First-principles data

r²SCAN predicts that tetragonal MgBeZn2O4 (I-42m, no. 121) has an onset of the high-absorption region (α ≥ 10/μm) of 4.283 eV, a reflectivity at 589 nm of 9.574 %, a refractive index at 589 nm of 1.896, an absorption index k at 589 nm of 0.000, a refractive index at 193 nm of 1.970 and an absorption index k at 193 nm of 0.439.
PBEsol gives monoclinic Mg4Pd9AuP4 (Cm, no. 8) (well-separated dopants) (remark: doubtful) a pairwise interaction energy ΔE_int (positive = repulsive) of 0.712 eV.
HSE06 predicts that monoclinic GaAl5N4P2 (Cm, no. 8) has a theoretical largest energy gap near the Fermi level of 1.188 eV and a theoretical HOMO-LUMO energy gap ΔEHL of 1.188 eV.
LDA predicts that a neutral In vacancy in Y3InO (P63/mmc) (30-atom cell) has a density of electronic states g(E) within roughly 0.4 eV on either side of the Fermi level of 0.988 states/eV per atom.
OFR2 predicts that a neutral Ag-on-Ni antisite in hexagonal Ni3AgIn2 (P-6m2, no. 187) (supercell size: 36 atoms) has a density of electronic states g(E) within roughly 0.4 eV on either side of the Fermi level of 0.679 states/eV per atom.
LDA gives a freestanding sheet of monoclinic antimony sulfide (P21/c, no. 14) (1L) a CBM depth below vacuum of 3.68 eV.
WC gives a neutral Hf-site vacancy (site 2 of 4) in monoclinic Hf4TaNb3N8 (Pm, no. 6) (supercell size: 32 atoms) a density of electronic states g(E) within roughly 0.4 eV on either side of the Fermi level of 0.346 states/eV per atom.
r²SCAN gives Rh at the Si position in tetragonal Hf3Si2 (P4/mbm, no. 127) (1 of 12 replaced) a cell parameter a of 7.008 Å, a cell parameter along the c axis of 3.678 Å, a mean dopant-site bond length (CN = 9) of 2.753 Å and a ΔV/V (per-atom volumes) of 0.704 %.
r²SCAN predicts that Hf at the Sr position in monoclinic strontium dialuminate (C2/c, no. 15) (1 of 4 replaced) (remark: doubtful: two programs disagree under PBEsol) has a substitution energy E_sub of 5.48 eV.
PBEsol gives tetragonal Ti2Cu3 (I4/mmm, no. 139) a magnetic moment of 0.14 μ_B/atom.
HSE12s predicts that the (110) surface of Ta3NbC (C2/m) (6.3 Å film) has a theoretical energy band gap of 0.00 eV.
HSE06 predicts that Pb substituting for Mg in MgTi4InC2 (P-6m2) (1 in 4) has a density of electronic states g(E) within roughly 0.4 eV on either side of the Fermi level of 0.329 states/eV per atom.
r²SCAN predicts that the (110) surface of cubic ZrAuIn (F-43m, no. 216) (6.8 Å thick film) has a theoretical energy band gap of 0.00 eV.
In experiments on undoped BiTaO4 (P-1), the band gap is 3.06 eV (powder, UV-vis diffuse reflectance). MS-PBEl predicts that Ni substituting for Ta (site 1 of 2) in BiTaO4 (P-1) (1 in 4) has a theoretical largest energy gap near the Fermi level of 1.794 eV and a theoretical HOMO-LUMO energy gap ΔEHL of 0.277 eV.
TASK gives Sb substituting for Se in ZnAlAsSe (R3m) (1 in 7) (remark: doubtful: the moment doesn't fit the electron count, so bands are partly filled on this k-mesh) a theoretical largest energy gap near the Fermi level of 2.733 eV and a theoretical HOMO-LUMO energy gap ΔEHL of 0.000 eV.
rVV10 gives a freestanding sheet of monoclinic MoVSeTe3 (C2/m, no. 12) (number of layers: 2) a work function Φ of 5.01 eV.
r2SCAN+D3(BJ) predicts that LiScPdSn (F-43m) has an atomic volume of 16.8 Å³ per atom.
r²SCAN predicts that Ni at the Co position in cubic Zr2Co6B (Fm-3m, no. 225) (1 of 24 replaced) has a density of electronic states g(E) within roughly 0.4 eV on either side of the Fermi level of 0.399 states/eV per atom, a spin polarisation of the electronic states near the Fermi level of -54.68 %, a net spin magnetic moment per cell of 10.45 μB and a largest atomic spin magnetic moment of 0.790 μB.
HSE06 gives the (0001) surface of rhombohedral YBiO3 (R-3, no. 148) (9.8 Å thick film) a CBM depth below vacuum of 3.04 eV.
LDA gives Y2H2ClI3 (P3m1) a theoretical largest energy gap near the Fermi level of 2.889 eV and a theoretical HOMO-LUMO energy gap ΔEHL of 2.889 eV.
r²SCAN gives Hf3Zr2V3N8 (R3m) a density of electronic states g(E) within roughly 0.4 eV on either side of the Fermi level of 0.503 states/eV per atom.
HLE17 predicts that a sheet of ZrSn2S2Se4 (Cm) (2 layers) (remark: doubtful) has a CBM depth below vacuum of 7.00 eV.
PBEsol predicts that a neutral Y-on-Pt antisite (next to 4 Cu, 5 Pt and 3 Y) in orthorhombic Y2Pt5Cu5 (Pmmm, no. 47) (relative to the pure elements, supercell of 24 atoms) has a formation energy of 0.71 eV.
LDA predicts that Se at the Te position (site 2 of 4) in orthorhombic CdHg2Te3 (Pmm2, no. 25) (1 of 12 replaced) (remark: doubtful: it includes the strain energy of another functional's geometry) has a substitution energy E_sub of -0.07 eV.
SOGGA predicts that I at the Te position in trigonal Zr6RuTe2 (P31m, no. 157) (1 of 6 replaced) has a density of electronic states g(E) within roughly 0.4 eV on either side of the Fermi level of 0.818 states/eV per atom.
WC gives willemite-type zinc germanate a reciprocal of the direction-averaged inverse hole effective mass of 3.510 m₀.
r²SCAN gives the (110) surface of tetragonal Nb2MoNi (P4/mmm, no. 123) (9.1 Å thick film) a work function Φ of 4.49 eV.
r²SCAN predicts that a neutral Al-on-Sb antisite in monoclinic Fr2AlSb2 (C2/c, no. 15) (relative to the pure elements, supercell of 30 atoms) (remark: doubtful: a reported test of magnetic order or of stability may not show what is said of it) has a formation energy of 0.73 eV.
PET-OMat-S (machine-learned potential) gives rhombohedral Sc4NiCu2Ga (R-3m, no. 166) (remark: without LO-TO splitting) a highest-frequency Γ mode without LO–TO splitting of 240 cm-1.
WC+SOC predicts that Hg at the In position in cubic ZnIn2 (Fm-3m, no. 225) (1 of 16 replaced) (remark: doubtful) has a density of electronic states g(E) within roughly 0.4 eV on either side of the Fermi level of 0.351 states/eV per atom.
As measured, CdSnP2 (I-42d) has a formation enthalpy of -89.8 kJ/mol. PET-MAD-S 1.6 (machine-learned potential) predicts that chalcopyrite CdSnP2 (I-42d) has a ΔEf of -0.18 eV per atom.
SCAN+rVV10 predicts that cubic ZrTa6W (Pm-3, no. 200) has a density of electronic states g(E) within roughly 0.4 eV on either side of the Fermi level of 1.040 states/eV per atom.